DFT results

TiSiO4 in No. 3 by SevenNet-0+D3(BJ) (machine-learned potential) → shear modulus (Hill average) 18.36 GPa, Young's modulus (Hill average) 39.72 GPa, Poisson's ratio (Hill average) 0.082, longitudinal speed of sound in a polycrystal 4.055 km/s, transverse speed of sound in a polycrystal 2.737 km/s, elastic Debye temperature 354.4 K
MgGeN2 in No. 156 by r2SCAN → calculated smallest direct gap 0.597 eV [experiment: MgGeN2 (Pna21): band gap 4.28 eV (film, optical transmittance)]
anatase-type ZrO2 in No. 141 by GW (G0W0 from PBE) → calculated band gap 5.65 eV [experiment: ZrO2 (phase not stated): band gap 5.8 eV (gate oxide)]
CdZnW2O8 in P2, -1.5% biaxial strain in the (010) plane by PBEsol → hole mass (harmonic mean over directions) 1.003 m_e, energy relative to the unstrained cell 3.956 meV/atom, mean in-plane stress, positive in tension -3.420 GPa